Task: estimate the PBE0 result for tetragonal PbTiO3 (P4mm) (+0.8% biaxial strain in the (110) plane).
Answer: theoretical E$_{g}$ (direct) 4.481 eV

Q: What does HSEsol give for ScLaO$_{3}$ (R-3c, rhombohedral) (at 4 GPa)?
A: The theoretical E$_{g}$ (direct) is 5.800 eV.
Experiment gives ScLaO3 (Pnma) at ambient pressure a band gap of 6.0 eV (onset of optical conductivity).

Task: estimate the DFT (PBEsol) result for ordered Sn$_{0.5}$Ge$_{0.5}$N (P2$_{1}$/c, monoclinic).
Answer: theoretical E$_{g}$ (direct) 1.512 eV

Q: What does HSE06@PBE give for zinc-blende HfC (F-43m, cubic) (+3% [001] uniaxial strain)?
A: The theoretical E$_{g}$ (direct) is 0.858 eV.

Task: estimate the HSE03 result for ordered Rb$_{2}$K$_{0.5}$Na$_{0.5}$AuO (P4/mmm, tetragonal) (ε$_{biax}$ = -4.5% in the (001) plane, all other strains zero) (remark: doubtful: the step to a band edge, which was taken from another method's bands, may not hold here).
Answer: theoretical E$_{g}$ (direct) 1.033 eV

Task: estimate the DFT (PBEsol) result for ordered Ga$_{0.5}$Al$_{0.5}$P$_{0.5}$Sb$_{0.5}$ (Pmm2, orthorhombic) ((010) in-plane biaxial strain of +1%) (remark: doubtful: the gap is so narrow that the bands may be crossed or inverted).
Answer: theoretical E$_{g}$ (direct) 0.249 eV

Task: estimate the HSE06@PBE result for fluorite-type SrCl2 (Fm-3m) (+0.75% shear strain between [110] and [001]).
Answer: theoretical E$_{g}$ (direct) 6.814 eV
In the lab, unstrained SrCl2 (Fm-3m) shows a band gap of 7.5 eV.

Task: estimate the DFT (PBEsol) result for ordered Hf$_{0.5}$Ti$_{0.5}$O$_{2}$ (P-4m2, tetragonal) (constrained to the HfSnO$_{4}$ lattice).
Answer: theoretical E$_{g}$ (direct) 2.325 eV

Q: What does HSE06@PBE give for ordered Ge$_{0.25}$Si$_{0.75}$O$_{2}$ (C2/m, monoclinic)?
A: The theoretical E$_{g}$ (direct) is 5.543 eV.

Task: estimate the DFT (LDA) result for layered hexagonal AlN (P6$_{3}$/mmc, hexagonal) (+2.4% [0001] uniaxial strain).
Answer: theoretical E$_{g}$ (direct) 3.106 eV
When AlN (F-43m) is measured, the smallest direct gap is 5.93 eV (film, spectroscopic ellipsometry).

Task: estimate the WC result for ScBi2AlO6 (R3).
Answer: theoretical E$_{g}$ (direct) 1.806 eV

Task: estimate the HSE06@PBE result for Ba2ZnS3 (Pnma).
Answer: theoretical E$_{g}$ (direct) 2.990 eV
In the lab, it shows a band gap of 3.18 eV (powder, optical absorption spectrum).

Q: What does HSE06@PBE give for BaO (P4/nmm, tetragonal)?
A: The theoretical E$_{g}$ (direct) is 5.166 eV.
In experiments on BaO (NaCl type, Fm-3m), the smallest direct gap is 3.98 eV (single crystal, 2 K, direct gap at X point).

Q: What does PBEsol+U give for ordered Mg$_{0.25}$Cd$_{0.25}$Zn$_{0.5}$S (P3m1, trigonal)?
A: The theoretical E$_{g}$ (direct) is 1.764 eV.

Q: What does HSE06@PBE give for ordered In$_{0.5}$Ga$_{0.5}$N (P3m1, trigonal) ((0001) in-plane biaxial strain of -2.4%)?
A: The theoretical E$_{g}$ (direct) is 1.189 eV.
When In0.5Ga0.5N (alloy, wurtzite, P63mc) is measured, the band gap is 1.75 eV (film, 295 K, optical absorption).

Task: estimate the HSE06@PBE result for Si7Ge (P-43m).
Answer: theoretical E$_{g}$ (direct) 0.956 eV

Q: What does HSE06@PBE give for LuRbSeTe (Pmm2, orthorhombic)?
A: The theoretical E$_{g}$ (direct) is 2.355 eV.

Task: estimate the DFT (LDA) result for ordered Ge$_{0.4}$Si$_{0.6}$ (R3m, rhombohedral) ((0001) in-plane biaxial strain of +3%).
Answer: theoretical E$_{g}$ (direct) 0.210 eV

Task: estimate the DFT (PBE) result for Pb$_{3}$STe$_{2}$ (I4/mmm, tetragonal).
Answer: theoretical E$_{g}$ (direct) 0.397 eV

Q: What does DFT (PBE) give for InGaAl4N6 (Cm) (-2.25% uniaxial strain along [100])?
A: The theoretical E$_{g}$ (direct) is 2.560 eV.

Q: What does hybrid DFT (HSE06) give for Al2GaYN4 (P3m1, #156) (on the lattice of InGaAl2N4)?
A: The theoretical E$_{g}$ (direct) is 3.740 eV.

Q: What does HSE06@PBE give for LiOH (P4/nmm)?
A: The theoretical E$_{g}$ (direct) is 6.121 eV.

Q: What does DFT (r2SCAN) give for Ir$_{2}$Se$_{3}$ (Pbcn, orthorhombic)?
A: The theoretical E$_{g}$ (direct) is 0.335 eV.

Q: What does DFT (PBEsol) give for Ba2HfTiO6 (P4/mmm) (at 1.5 GPa)?
A: The theoretical E$_{g}$ (direct) is 1.965 eV.

Q: What does HSEsol give for KHfPBr2 (P-6m2)?
A: The theoretical E$_{g}$ (direct) is 1.687 eV.

Task: estimate the DFT (r2SCAN) result for Ruddlesden-Popper ZrBa$_{2}$O$_{4}$.
Answer: theoretical E$_{g}$ (direct) 3.767 eV

Task: estimate the DFT (PBE) result for SnZnO$_{3}$ (R32, rhombohedral).
Answer: theoretical E$_{g}$ (direct) 1.324 eV
Measurements on SnZnO3 (R-3) find a band gap of 3.7 eV (powder, optical absorption).

Q: What does optB88-vdW give for MgGe$_{2}$ZrO$_{5}$ (P3m1, trigonal) ((0001) in-plane biaxial strain of +1.5%)?
A: The theoretical E$_{g}$ (direct) is 1.224 eV.

Task: estimate the HSE06@PBE result for AgCl (F-43m) (+1% uniaxial strain along [110]).
Answer: theoretical E$_{g}$ (direct) 2.722 eV
Experimentally, unstrained AgCl (Fm-3m) has a smallest direct gap of 5.1 eV (roughly, at an unstated temperature, from the absorption edge).

Task: estimate the HSE06@PBE result for ordered Sn$_{0.5}$Ge$_{0.5}$Sb$_{2}$Te$_{4}$ (Cm, monoclinic) (remark: doubtful: the k-points may have missed a band edge, or a crossing of bands).
Answer: theoretical E$_{g}$ (direct) 0.216 eV

Task: estimate the DFT (PBE) result for LiF (Fm-3m).
Answer: theoretical E$_{g}$ (direct) 9.261 eV
Experiment gives it a band gap of 14.2 eV (single crystal, direct).

Q: What does DFT (r2SCAN) give for ZnSiN2 (P3m1)?
A: The theoretical E$_{g}$ (direct) is 1.000 eV.